DFT results

trigonal AlBP2 in P3m1, -2% biaxial strain in the (0001) plane / r²SCAN / cell volume per atom 15.4 Å^3/atom
tetragonal ScMn4Al8 in I4/mmm, +1% uniaxial strain along [100] / MACE-MPA-0 (machine-learned potential) / cell volume per atom 14.7 Å^3/atom [experimental value: unstrained ScMn4Al8 (I4/mmm): volume 14.99 Å³/atom (diffraction)]